Calculated properties

Sr2HfSnO6 [P4/m]; SevenNet-0 (machine-learned potential); K_0: 146 GPa
2H-ScCuO2; DFT (PBEsol); lattice parameter a: 3.203 Å; length of lattice vector c: 11.28 Å; ρ_calc: 4.655 g cm⁻³; nearest-neighbor distance averaged over all atoms: 1.885 Å; minimum first-shell coordination distance d_min of O: 1.811 Å; largest O–ligand distance in the first coordination shell: 1.811 Å; vs measured: a = 3.216, c = 11.408 Å (50 K, diffraction)
K2MgH4 [I4/mmm], +3.6% biaxial strain in the (001) plane, other dimensions held; PBE+D3(BJ); E_strain: 7.225 meV/atom; direction-averaged in-plane stress σ_ip (positive for tension): 1.921 GPa
Tl2LiInCl6 [P-3m1], -1% uniaxial strain along [0001]; HSE06@PBE; computed smallest valence-to-conduction band gap at the same k-point: 4.872 eV
BaCaYAsO6 [F-43m]; DFT (PBE); lattice parameter a: 8.161 Å; ρ_calc: 5.343 g cm⁻³; nearest-neighbor distance averaged over all atoms: 2.108 Å
spinel iron orthotitanate [Fd-3m]; DFT (PBEsol); K_0: 192 GPa; vs measured: bulk modulus = 147 GPa (spinel)
InGaAlP3 [P3m1], on the lattice of InGaAlAs3; DFT (PBE); single-crystal elastic constant C33: 99.41 GPa; single-crystal elastic constant C44: 33.00 GPa; isotropic Poisson ratio (VRH): 0.144; longitudinal wave speed c_L in a polycrystal: 5.147 km s⁻¹; isotropic aggregate V_S: 3.320 km s⁻¹; Θ_D (elastic): 368.2 K
HfTaVC2 [R3m]; DFT (PBEsol); average volume per atom: 12.2 Å³/atom
rhombohedral aluminium fluoride; optB88-vdW; Hill-averaged shear modulus G_H: 66.49 GPa; E_VRH: 133.0 GPa; single-crystal elastic constant C11: 112.5 GPa; single-crystal elastic constant C12: -39.49 GPa; single-crystal elastic constant C13: 35.37 GPa
ordered SnS0.125Te0.875 [Pmmm]; DFT (PBEsol); ρ_calc: 6.463 g cm⁻³; nearest-neighbor distance averaged over all atoms: 3.061 Å; lattice parameter a: 4.387 Å; unit cell dimension b: 8.810 Å; length of lattice vector c: 12.46 Å; average distance from the Sn site to its 6 nearest neighbors: 3.112 Å
Ca3P4 [Fdd2]; DFT (PBE) (remark: doubtful); conduction-band effective mass: 0.43 m_e
cubic tungsten(VI) oxide, -1% uniaxial strain along [110]; B3LYP; computed smallest valence-to-conduction band gap at the same k-point: 3.044 eV; vs measured: unstrained WO3 (P21/c): smallest direct gap = 3.5 eV (direct optical gap, photoelectrochemical)